Calculated properties

formula & symmetry & case & functional & V/N [Å^3/atom] & measured \\
\hline
tetragonal V$_{5}$Ga$_{4}$ & I4/mmm & - & r²SCAN & 14.0 & - \\
orthorhombic La$_{2}$NiSb & Pnma & -1% uniaxial strain along [001] & GGA-PBEsol & 26.4 & - \\
orthorhombic V$_{2}$TaGe$_{6}$ & C222 & - & r²SCAN & 15.0 & - \\
tetragonal YTi$_{2}$S$_{4}$I & P4/mmm & - & GGA-PBEsol & 24.5 & - \\
PdBr2 & Pa-3 & - & BEEF-vdW & 24.0 & PdBr2 (C2/c): volume = 27.39 Å³/atom (diffraction) \\
Al8C2S7O & Cm & -1.5% biaxial strain in the (010) plane & MS-PBEl & 18.6 & - \\
monoclinic KOsOBr$_{4}$ & C2/m & -0.8% uniaxial strain along [001] & rev-vdW-DF2 & 25.0 & - \\
Ni2Cu4Al7Sn & Pm & - & r²SCAN & 14.2 & - \\